Simulation summary

DFT (LDA) run on AgPdSn (F-43m) finished: bulk elastic modulus = 118 GPa
MACE-MPA-0 (machine-learned potential) run on Fe₃Co₃Ni₄ (#156) finished: bulk elastic modulus = 177 GPa
DFT (r2SCAN) run on Ru₇Ga₃ (#12) finished: bulk elastic modulus = 254 GPa
DFT-PBEsol run on Ra₂Sr₂SiGe (#115) finished: bulk elastic modulus = 23 GPa
DFT (r2SCAN) run on Ba₄Rh₂Au₂CN (#139) finished: bulk elastic modulus = 62 GPa
PET-OMat-S (machine-learned potential) run on ordered BaZn₀.₅Mg₀.₅ (#44) finished: bulk elastic modulus = 17 GPa
EAM (force field) run on PtAu₃Cu₂Al₁₀ (#38) (remark: doubtful: it relaxed to a cell whose proportions differ from the given one's by over 8%) finished: bulk elastic modulus = 102 GPa
DFT (r2SCAN) run on CdGeAs2 (P-4m2) finished: bulk elastic modulus = 60 GPa; vs observed: CdGeAs2 (I-42d): bulk modulus 69.9 GPa (from the measured elastic constants of Hailing et al. 1982)
MACE-MPA-0 (machine-learned potential) run on TiMnCo₄ (#216) finished: bulk elastic modulus = 163 GPa
DFT-PBEsol run on WRh₂Al (#123) finished: bulk elastic modulus = 259 GPa
MACE-MPA-0 (machine-learned potential) run on Zr₃PtPdNiAl₃ (#189) finished: bulk elastic modulus = 133 GPa
PET-MAD-S 1.6 (machine-learned potential) run on Pd₃Al (#139) finished: bulk elastic modulus = 156 GPa
PET-OMat-S (machine-learned potential) run on Co₂PdNi₂ (#12) finished: bulk elastic modulus = 179 GPa
PET-OMat-S (machine-learned potential) run on SrPd3Au2 (P6/mmm) finished: bulk elastic modulus = 99 GPa
DFT (r2SCAN) run on NiAs-type platinum monobismuthide finished: bulk elastic modulus = 119 GPa
PET-OMat-S (machine-learned potential) run on TiPdNi₄ (#216) finished: bulk elastic modulus = 188 GPa
DFT (r2SCAN) run on Na₂MgH₄ (#139) finished: bulk elastic modulus = 33 GPa
DFT-PBEsol run on cubic perovskite silver tantalate finished: bulk elastic modulus = 223 GPa
PET-OMat-S (machine-learned potential) run on TiTaNiAl5 (P2) finished: bulk elastic modulus = 125 GPa
DFT-PBEsol run on MgSn4S5 (I4/m) (remark: doubtful: the cell is unstable against strain in DFT) finished: bulk elastic modulus = 54 GPa
MACE-MPA-0 (machine-learned potential) run on Bi3AlO (Pm-3m) finished: bulk elastic modulus = 73 GPa
vdW-DF2 run on ZnNiN (#123) finished: bulk elastic modulus = 119 GPa
SevenNet-l3i5 (machine-learned potential) run on Zr3NbIn2C2 (P3m1) finished: bulk elastic modulus = 118 GPa
DFT-PBEsol run on Ga₂CS (#122), on the lattice of Al2CS finished: bulk elastic modulus = 128 GPa